DFT results

| Compound | Symmetry | Functional | Volume per atom [A^3/atom] | measured |
|---|---|---|---|---|
| NiPt | R-3m | EAM (force field) | 13 | - |
| FeSi-type RuSi | - | PBE | 13 | - |
| NaCdGa2 | Fm-3m | PBE | 21 | - |
| YSc2N3 | Cmcm | MACE-MPA-0 (machine-learned potential) | 13 | - |
| tetragonal HfO2 | - | r2SCAN | 11 | HfO2 (P21/c): volume 11.53 Å³/atom (diffraction) |
| AlIn2Ga3N6 | C2/m | GFN1-xTB (tight binding) | 12 | - |
| Ta2VN3 | P-6 | r2SCAN | 11 | - |
| Nb2Cr2CN | P4mm | PBEsol | 11 | - |